Calculated properties

formula & space group & method & volume [Å³ per atom] & experiment \\
\hline
GaHfRu₂ & Fm3̄m, #225 & r2SCAN & 15 & - \\
K₂HfB₂O₆ & R3̄m, #166 & r2SCAN & 13 & - \\
FeB-type CuY & Pnma, #62 & r2SCAN & 21 & - \\
Pb₂BaS₃ & Pmmn, #59 & r²SCAN+rVV10 & 29 & - \\
Ru₃WV₄ & Im3̄m, #229 & r²SCAN+rVV10 & 14 & - \\
C14 Laves phase KAu2 & P63/mmc & r2SCAN & 23 & volume = 22.34 Å³/atom (diffraction) \\
Be & R-3m & r²SCAN+rVV10 & 8 & Be (P63/mmc): volume = 8.11 Å³/atom (diffraction) \\
ternary skutterudite Rh₂Ge₃Se₃ & R3̄, #148 & r²SCAN+rVV10 & 20 & - \\
Ba₄N₂ClF & R3̄m, #166 & r²SCAN+rVV10 & 25 & - \\
LiAlSiS4 & I-4 & r2SCAN & 21 & - \\
Co₂LaB₂C & I4/mmm, #139 & r2SCAN & 12 & - \\
ZrAsBr & Pmmn, #59 & r²SCAN+D4 & 27 & - \\
SnTl₄Se₃ & I4cm, #108 & r²SCAN+rVV10 & 29 & - \\
ZnYGe & P6₃/mmc, #194 & r2SCAN & 20 & - \\
Rb3MoN3 & Cmcm & r2SCAN & 26 & - \\
potassium graphite & Fmmm, #69 & r2SCAN & 12 & - \\
GaAl & Cmcm & r2SCAN & 17 & - \\
Ir₃Rh₂Sr₂B₄ & C2/m, #12 & r2SCAN & 14 & - \\
Zn2Al & P63/mmc & r2SCAN & 15 & - \\
V₄MgK₂O₁₂ & P2₁3, #198 & r2SCAN & 14 & - \\
SnZnLa₂O₆ & R3̄, #148 & r2SCAN & 13 & - \\
BiGaO3 & Cm & PBEsol & 13 & - \\
SnP₂S₆ & Pnn2, #34 & r²SCAN+rVV10 & 22 & - \\
VUNaO₆ & Cmcm, #63 & r²SCAN+rVV10 & 16 & - \\